Crystal  Space group  System  Functional  Remark  top zone-centre optical mode [cm-1]  measured
Ir4Cu3  R3  at 10 GPa  DFT-PBEsol  without LO-TO splitting  243  -
SnNi2Ba2SbGe4  Amm2, No. 38  on the lattice of Ba2Pt2SnSbGe4  DFT-PBEsol  without LO-TO splitting  178  -
Pb2MgS2Se  I4/mmm, No. 139  at 2 GPa  DFT-PBEsol  without LO-TO splitting  282  -
SnSi9  I-4  on the lattice of GeSi9  PET-OMAD-S (machine-learned potential)  without LO-TO splitting  519  -
yttrium orthoarsenate (YAsO4)  I41/a, No. 88  on the lattice of ScAsO4  DFT (r2SCAN)  without LO-TO splitting  920  unstrained YAsO4 (I41/amd): highest zone-centre phonon = 888 cm⁻¹ (powder, Raman)
CsZnTlF4 (cesium zinc thallium fluoride)  I4mm, No. 107  +3% uniaxial strain along [001], other dimensions held  DFT-PBEsol  without LO-TO splitting  383  -
Ta2VCo2Cu intermetallic  C2/m, No. 12  -  hybrid DFT (HSE06)  without LO-TO splitting  355  -
B3GaN4  P3m1, No. 156  -  DFT (r2SCAN)  without LO-TO splitting  1237  -